Tm4Zn5Ge6 (Cmc21): calculated and measured properties

### Volume
| source | value | notes |
|---|---|---|
| DFT-r2SCAN | 19.21 Å³/atom | calculated |
| measured | 19.42 Å³/atom | diffraction |